First-principles data

When unstrained C8H12N4 (P-1) is measured, the volume is 9.86 Å³/atom (183 K, diffraction).
Task: estimate the r2SCAN+D3(BJ) result for C<sub>8</sub>H<sub>12</sub>N<sub>4</sub> (P-1) (+1.2% uniaxial strain along [001]).
Answer: atomic volume 9.3 Å³/atom

Q: What does DFT (r2SCAN) give for rock-salt HgTe (Fm-3m)?
A: The N(E) within ~0.2 eV of E<sub>F</sub> is 0.586 states/eV per atom and the average electron speed at the Fermi level is 7.729 10⁵ m/s.

Task: estimate the MACE-MPA-0 (machine-learned potential) result for Hg<sub>3</sub>MnSe<sub>4</sub> (P-43m).
Answer: polycrystalline shear modulus in the Voigt-Reuss-Hill approximation 11.95 GPa, VRH Young's modulus 32.65 GPa, elastic modulus C<sub>11</sub> 48.97 GPa, elastic modulus C<sub>12</sub> 36.34 GPa, elastic modulus C<sub>44</sub> 18.30 GPa and ν<sub>VRH</sub> 0.366

Q: What does optB88-vdW give for PdHF<sub>6</sub> (C2/m)?
A: The atomic volume is 11.6 Å³/atom.

Experiment gives Ni (cubic, Fm-3m) a density of 8.9 g/cm³ (293 K).
Task: estimate the DFT (r2SCAN) result for nickel (Pm-3n).
Answer: ρ<sub>calc</sub> 9.072 g/cm³, ⟨d<sub>NN</sub>⟩ 2.272 Å, a-axis length 4.413 Å and mean first-shell distance ⟨R⟩ for the Ni site 2.543 Å

Q: What does rVV10 give for C<sub>2</sub>Cl<sub>4</sub>N<sub>3</sub>P (Cmcm) (+1.5% biaxial strain in the (010) plane)?
A: The strain energy per atom is 0.600 meV/atom and the mean in-plane normal stress in the tension-positive convention is 0.317 GPa.

Q: What does hybrid DFT (HSE06) give for In<sub>4</sub>AsSb<sub>3</sub> (Fmm2) (remark: doubtful: it includes the strain energy of another functional's geometry)?
A: The energy relative to the ordered Pmm2 structure is -2.686 meV/atom.

Q: What does SevenNet-0 (machine-learned potential) give for YPdAu4 (F-43m)?
A: The atomic volume is 19.8 Å³/atom.

Task: estimate the hybrid DFT (HSE06) result for wurtzite-kesterite CZSiS (-1% uniaxial strain along [100]).
Answer: largest Cu–ligand distance in the first coordination shell 2.373 Å

Task: estimate the DFT (r2SCAN) result for IrRuVSi<sub>3</sub> (Pmm2).
Answer: formation energy -0.47 eV per atom

Task: estimate the DFT (PBEsol) result for ZnAg<sub>4</sub>Sc<sub>5</sub> (P4/mmm).
Answer: N(E) within ~0.2 eV of E<sub>F</sub> 0.868 states/eV per atom

Q: What does DFT (r2SCAN) give for In<sub>2</sub>Mg (I4/mmm)?
A: The atomic volume is 23.8 Å³/atom.